Computed values

formula; symmetry; functional; remark; cell volume per atom [A^3/atom]; experimental value
YB2C2; P4/mbm; r²SCAN; -; 10.2; -
Ga3Sn2 intermetallic; R-3m; r²SCAN; -; 22.5; -
AgAu4InSn2; Pmm2; PET-MAD-S 1.6 (machine-learned potential); doubtful: it relaxed to a cell whose proportions differ from the given one's by over 8%; 21.1; -
Hf8Ni intermetallic; I4/mmm; GGA-PBEsol; -; 19.9; -
hafnium palladium silicide (Hf3Pd4Si4); Immm; MACE-MPA-0 (machine-learned potential); -; 16.0; -
Cs2NaYbF6; Fm-3m; SevenNet-0 (machine-learned potential); -; 19.3; -
iron indium germanide (Fe6InGe); P4/mmm; r²SCAN; -; 13.0; -
double perovskite Sr2CuTeO6; -; GGA-PBEsol; -; 12.5; volume 12.49 Å³/atom (diffraction)